Calculated properties

| crystal | space group | case | measured | method | result |
|---|---|---|---|---|---|
| cubic RuSrO3 | - | - | RuSrO3 (Pnma): volume 12.08 Å³/atom (diffraction) | WC | volume 11.9 A^3/atom |
| Sn2NF | Pmn21 | -3% uniaxial strain along [100], other dimensions held | - | DFT-LDA | computed Eg 0.19 eV |
| monoclinic Mn4CaEuP4 | No. 10 | (001) biaxial strain, ε = -0.8% | - | GGA-PBE | lattice constant a 6.527 angstrom; unit-cell parameter b 3.770 angstrom; c lattice constant 6.831 angstrom; ρ_calc 5.292 g/cc; average distance from each atom to its closest neighbor 2.400 angstrom; minimum first-shell distance around Ca 2.894 angstrom |
| tetragonal TiHf3C2N2 | No. 99 | - | - | GGA-PBE | volume 11.7 A^3/atom |